Computed values

With r2SCAN, we obtain for Hf₂TiVN₄ (P4mm) a DOS within ~0.2 eV of E_F of 0.494 states/eV per atom.
With MACE-MPA-0 (machine-learned potential), we obtain for GeSi₃ (P-4m2) (-3% biaxial strain in the (100) plane) an energy relative to the unstrained structure of 21.15 meV/atom and an average of the two in-plane principal stresses (tension taken as positive) of -5.480 GPa.
Calculations on CuAl3 (Pm-3m) with PBE+D3(BJ) yield an average volume per atom of 14.5 Å³/atom.
With PBEsol, we obtain for CdHgSSe (R3m) (-1.5% uniaxial strain along [0001], other dimensions held) a lowest zone-centre optic mode frequency (negative when imaginary) of 26.15 1/cm.
With PBEsol, we obtain for Ga5AlP6 (C222) (+2.4% biaxial strain in the (001) plane) a CBM effective mass of 0.31 m0.
With PET-OMat-S (machine-learned potential), we obtain for rock-salt indium phosphide (remark: without LO-TO splitting) a highest optical phonon frequency at Γ of 131 1/cm. Experiment gives InP (zincblende, F-43m) a highest zone-centre phonon of 308.2 cm⁻¹ (4.2 K, quoted from earlier work).
Calculations on In3GaAs4 (R3m) (+1.6% biaxial strain in the (0001) plane, other dimensions held) with r2SCAN (remark: without LO-TO splitting) yield a highest optical phonon frequency at Γ of 245 1/cm.
With SevenNet-l3i5 (machine-learned potential), we obtain for Be (beryllium) (P6₃/mmc) an incompressibility of 135 GPa. As measured, it has a bulk modulus of 114.3 GPa (hexagonal, single crystal, 300 K, Reuss value from single-crystal elastic constants).
Calculations on In3GaSe3S (P3m1) (at 2 GPa) with PET-OMat-S+D3(BJ) (machine-learned potential) yield a lowest zone-centre optic mode frequency (negative when imaginary) of 26.89 1/cm.
Calculations on AgCu₂Al (F-43m) with PBE yield an E_f of -0.07 eV/atom.
With PBE+U, we obtain for glaserite-type Rb₃YV₂O₈ a maximum spin magnetic moment on a single atom of 0.000 μB.
Calculations on FeCoPd₂ (Fm-3m) (on the lattice of FeCoNi2) with PBEsol yield a net spin moment of 1.21 Bohr magnetons per atom.
Calculations on Cd₄S₃Se (C2/m) with r2SCAN yield an average nearest-neighbor distance at the 6-coordinate Cd site of 2.762 Å.
Calculations on InGaScAlO₆ (R3) (+3% uniaxial strain along [0001], other dimensions held) with PBE (remark: doubtful) yield a directionally averaged hole effective mass (harmonic mean) of 1.950 m0.
With rVV10, we obtain for SiC (silicon carbide) (P-6m2) a DOS within ~0.2 eV of E_F of 0.089 states/eV per atom.
With PBE, we obtain for SrCaHfAlO₆ (F-43m) a computed bandgap energy of 0.00 eV.